Comparing methods with experiment: volume

### C18S2F10 (P-1)
| source | value | notes |
|---|---|---|
| r2SCAN+D4 | 12.13 Å³/atom | calculated |
| r2SCAN+rVV10 | 11.8 Å³/atom | calculated |
| measured | 12.09 Å³/atom | 90 K, diffraction |

### antiperovskite Ca3SbN
| source | value | notes |
|---|---|---|
| PBEsol | 22.26 Å³/atom | calculated |
| PET-MAD-S 1.6 (machine-learned potential) | 22.74 Å³/atom | calculated |
| PBE | 23.15 Å³/atom | calculated |
| r2SCAN | 22.77 Å³/atom | calculated |
| LDA | 21.43 Å³/atom | calculated |
| measured | 22.87 Å³/atom | diffraction |

### Na5LaW4O16 (I41/a)
| source | value | notes |
|---|---|---|
| r2SCAN | 14.53 Å³/atom | calculated |
| measured | 15.02 Å³/atom | 300 K, diffraction |

### Th3P4-type Sm3S4
| source | value | notes |
|---|---|---|
| r2SCAN | 21.78 Å³/atom | calculated |
| MACE-MPA-0 (machine-learned potential) | 21.79 Å³/atom | calculated |
| PBEsol | 21.06 Å³/atom | calculated |
| measured | 22.27 Å³/atom | diffraction |
| measured | 21.93 Å³/atom | diffraction |
| measured | 22.40 Å³/atom | diffraction |

### ThSi2-type BaGe2
| source | value | notes |
|---|---|---|
| r2SCAN | 28.19 Å³/atom | calculated |
| PBEsol | 27.15 Å³/atom | calculated |
| SCAN | 28.09 Å³/atom | calculated |
| rMS-RPBEl | 28.87 Å³/atom | calculated |
| PBE | 28.71 Å³/atom | calculated |
| measured | 27.76 Å³/atom | diffraction |
| measured | 27.93 Å³/atom | diffraction |

### CuAs7PS7Cl (P21/c)
| source | value | notes |
|---|---|---|
| r2SCAN+rVV10 | 25.16 Å³/atom | calculated |
| measured | 24.95 Å³/atom | 123 K, diffraction |

### brannerite-type ThTi2O6
| source | value | notes |
|---|---|---|
| SG4 | 12.72 Å³/atom | calculated |
| PBE | 13.12 Å³/atom | calculated |
| PBEsol | 12.7 Å³/atom | calculated |
| r2SCAN | 12.89 Å³/atom | calculated |
| HSE06 | 12.79 Å³/atom | calculated |
| measured | 12.84 Å³/atom | diffraction |

### Bi4(Te2O10)(IO3)2Cl2 (Cc)
| source | value | notes |
|---|---|---|
| r2SCAN | 16.55 Å³/atom | calculated |
| measured | 16.33 Å³/atom | 293 K, diffraction |

### Gd3Pd7P4 (C2/m)
| source | value | notes |
|---|---|---|
| r2SCAN | 16.86 Å³/atom | calculated |
| PBE+U | 17.15 Å³/atom | calculated |
| measured | 16.67 Å³/atom | 293 K, diffraction |

### C5H6N2O4 (C2/c)
| source | value | notes |
|---|---|---|
| r2SCAN+rVV10 | 9.08 Å³/atom | calculated |
| measured | 9.96 Å³/atom | diffraction |

### RbNiCl3 (P63/mmc)
| source | value | notes |
|---|---|---|
| r2SCAN | 24.91 Å³/atom | calculated |
| PET-OMat-S (machine-learned potential) | 25.71 Å³/atom | calculated |
| PBEsol | 23.79 Å³/atom | calculated |
| MACE-MPA-0+D3(BJ) (machine-learned potential) | 24.92 Å³/atom | calculated |
| PBE | 26.07 Å³/atom | calculated |
| measured | 24.74 Å³/atom | diffraction |

### SrHPO3·H2O (P21/c)
| source | value | notes |
|---|---|---|
| r2SCAN+rVV10 | 11.22 Å³/atom | calculated |
| measured | 11.58 Å³/atom | diffraction |

### GdBi2O4Cl (P4/mmm)
| source | value | notes |
|---|---|---|
| HSE06 | 17.01 Å³/atom | calculated |
| PBE0 | 16.98 Å³/atom | calculated |
| r2SCAN | 17.02 Å³/atom | calculated |
| PBE | 17.56 Å³/atom | calculated |
| PBEsol | 16.59 Å³/atom | calculated |
| measured | 16.75 Å³/atom | diffraction |

### CH7CuN9 (C2/c)
| source | value | notes |
|---|---|---|
| r2SCAN+rVV10 | 8.89 Å³/atom | calculated |
| measured | 9.27 Å³/atom | 293 K, diffraction |

### Cu3V2O8 (P21/c)
| source | value | notes |
|---|---|---|
| r2SCAN | 11.48 Å³/atom | calculated |
| r2SCAN+U | 11.47 Å³/atom | calculated |
| measured | 11.40 Å³/atom | diffraction |

### C10H10CdCl4N2 (C2/c)
| source | value | notes |
|---|---|---|
| r2SCAN+rVV10 | 11.47 Å³/atom | calculated |
| measured | 11.73 Å³/atom | 173 K, diffraction |